Calculated properties

| compound | space group | case | experiment | theory | remark | result |
|---|---|---|---|---|---|---|
| Bi2Na2O2SSe | No. 99 | under uniaxial strain of +0.75% in the [001] direction | - | r²SCAN+D4 | without LO-TO splitting | top zone-centre optical mode 453 cm^-1 |
| Mg2AgGaTe4 (magnesium silver gallium telluride) | No. 121 | +4.5% [001] uniaxial strain, lateral dimensions fixed | - | HSE | - | calculated lowest direct band-gap energy E_dir 1.977 eV; strain energy 10.35 meV per atom; tension-positive uniaxial stress 2.244 GPa |
| In2BiSe (indium bismuth selenide) | No. 166 | - | - | GGA-PBEsol | - | lowest zone-center optical phonon frequency (negative if imaginary) 77.31 cm^-1 |
| cassiterite (tin dioxide) | - | - | volume 11.92 Å³/atom (diffraction) | mBEEF | - | volume 12.2 A^3/atom |
| NaInSe2 (sodium indium selenide) | No. 164 | - | - | HSE | - | calculated band gap Eg 1.93 eV |
| molybdenum diphosphide | No. 12 | keeping the NbP2 lattice | - | GGA-PBEsol | - | average DOS within approximately ±0.2 eV of the Fermi level 0.342 states/eV per atom |
| Cl6GeNa2Sn | No. 146 | - | - | rSCAN | - | enthalpy of formation -1.44 eV atom⁻¹ |
| AlMgN3Si | No. 4 | - | - | evGW0@r²SCAN | - | calculated lowest direct band-gap energy E_dir 6.542 eV |
| NaBi2TaO6 (sodium bismuth tantalum oxide) | No. 146 | (10-10) in-plane biaxial strain of +3%, no out-of-plane cell relaxation | - | GGA-PBEsol | - | strain energy 10.54 meV per atom; mean in-plane stress (negative in compression) 3.591 GPa |
| CdHg5S2Se4 | No. 1 | - | - | MACE-MPA-0 (machine-learned potential) | - | arithmetic mean of the Voigt and Reuss shear moduli 13.02 GPa; E_Hill 35.37 GPa; highest zone-center phonon frequency of the computed cell 236.4 cm^-1; Cd3SSe2–Hg3SSe2 mixing energy (Cc endmembers as reference) -0.240 meV per atom; Poisson's ratio from the Hill-averaged bulk and shear moduli 0.358; polycrystalline longitudinal elastic wave velocity vl 2.901 km/s |
| CdPbF6 (cadmium lead fluoride) | No. 148 | (0001) in-plane biaxial strain of +3%, no out-of-plane cell relaxation | - | HSE | doubtful: it relaxed to a cell whose proportions differ from the given one's by over 8% | calculated lowest direct band-gap energy E_dir 4.091 eV; strain energy 1.664 meV per atom; mean in-plane stress (negative in compression) 0.489 GPa |
| zinc blende beryllium selenide | No. 216 | - | - | r²SCAN+D3(BJ) | - | volume 17.0 A^3/atom |